tetragonal PtS (P42/m); HSE; theoretical minimum direct energy gap 1.370 eV; vs measured: PtS (P42/mmc): optical gap = 0.8 eV (298 K)
monoclinic CdCuTlS2 (P2/c); GW (G₀W₀@r²SCAN); theoretical minimum direct energy gap 2.478 eV
tetragonal Mg4Ca3BaP4H4 (I4mm); HSE; theoretical minimum direct energy gap 1.881 eV
orthorhombic HSF (P212121); HSE12; theoretical minimum direct energy gap 4.119 eV
cubic Pb2HfCaO6 (F-43m); revM11; theoretical minimum direct energy gap 9.912 eV; median energy of optical excitations 14.36 eV
monoclinic GaInRb2As2O (Cm), at p = 4 GPa; HSE; theoretical minimum direct energy gap 2.019 eV
rhombohedral BiY3O6 (R-3); HSE; theoretical minimum direct energy gap 3.892 eV
orthorhombic ZrCu2Cs2Te4 (C222), -2.25% biaxial strain parallel to (001), zero out-of-plane strain; WC; theoretical minimum direct energy gap 1.597 eV
triclinic C16H10CdN4O2 (P-1); r²SCAN0; theoretical minimum direct energy gap 4.369 eV
tetragonal SnMg2SiN4 (I-4), +2% axial strain along [001] at fixed cross-section; HSE06@PBE; theoretical minimum direct energy gap 3.532 eV
triclinic In4Ag4Se5S3 (P1); evGW0@PBEsol; theoretical minimum direct energy gap 0.866 eV
orthorhombic TiPbO3 (Amm2); HSE; theoretical minimum direct energy gap 3.525 eV; orientationally averaged effective hole mass (harmonic average) 0.458 mₑ
Sr3SiO (Pnma), +1.2% biaxial strain in the (001) plane; r²SCAN; theoretical minimum direct energy gap 0.618 eV; vs measured: Sr3SiO (Pnma): optical gap = 0.84 eV (from a Tauc plot for a direct gap, at room temperature, by diffuse reflectance, on a pressed powder)
monoclinic Ga2Al2S5Se (C2), biaxially strained by +0.75% in the (001) plane; HSE; theoretical minimum direct energy gap 2.286 eV; orientationally averaged effective hole mass (harmonic average) 0.628 mₑ; strain energy 1.446 meV atom⁻¹; average in-plane normal stress (+ tensile, − compressive) 1.582 GPa
tetragonal TiGeO4 (I41/amd), in the unit cell of ZrGeO4; r²SCAN; theoretical minimum direct energy gap 2.698 eV
tetragonal MgBa2Se2F2 (P-4m2), in the unit cell of Ba2CdSe2F2; HSE12; theoretical minimum direct energy gap 3.839 eV
trigonal SnPt4S6Se4 (P3m1), at p = 0.5 GPa; r²SCANh; theoretical minimum direct energy gap 1.354 eV
trigonal PbGeSeO6 (P312); N12; theoretical minimum direct energy gap 2.247 eV
monoclinic C5H5FBrN (P21/m), at p = 6 GPa; TASK; theoretical minimum direct energy gap 2.848 eV
Y2O2Te (I4/mmm), on the lattice of U2O2Te; PBEsol+SOC; theoretical minimum direct energy gap 1.992 eV
C12H4N2O2 (P-1); HISS; theoretical minimum direct energy gap 1.092 eV
orthorhombic InAlGa4N6 (Cmmm), uniaxially strained by +1.6% along [001]; TASK; theoretical minimum direct energy gap 2.726 eV
rocksaline WMgN2, +2% biaxial strain parallel to (0001), zero out-of-plane strain; MN12-L; theoretical minimum direct energy gap 1.976 eV
cubic TaScCa2O6 (Fm-3m), in the unit cell of Ca2ScBiO6; QSGW; theoretical minimum direct energy gap 6.208 eV
monoclinic Mg3Pb3S2Se4 (Cm); HSE; theoretical minimum direct energy gap 1.884 eV
monoclinic As4Te5 (P21/m), at p = 2 GPa; B3LYP; theoretical minimum direct energy gap 1.599 eV
orthorhombic GaSBr (Amm2); SCAN+rVV10; theoretical minimum direct energy gap 2.571 eV
trigonal Ge2Bi2S5 (P-3m1), +2.4% biaxial strain parallel to (0001), zero out-of-plane strain; GLLB-SC; theoretical minimum direct energy gap 1.261 eV
Rb3NbO4 (I-42m), +4.5% biaxial strain in the (100) plane, other dimensions held; DD-r²SCANH; theoretical minimum direct energy gap 6.597 eV
Ag2ZnSiS4 (Pc), +1% uniaxial strain along [001]; B3PW91; theoretical minimum direct energy gap 3.361 eV; vs measured: unstrained Ag2ZnSiS4 (monoclinic, Pc): band gap = 3.28 eV (direct)
monoclinic AuAgCl4 (C2/m), uniaxially strained by +4.5% along [001]; optB88-vdW; theoretical minimum direct energy gap 1.031 eV
trigonal Bi2SiN2O2 (P-3m1), in the unit cell of Bi2CN2O2; HSEsol; theoretical minimum direct energy gap 1.562 eV; median energy of optical excitations 5.495 eV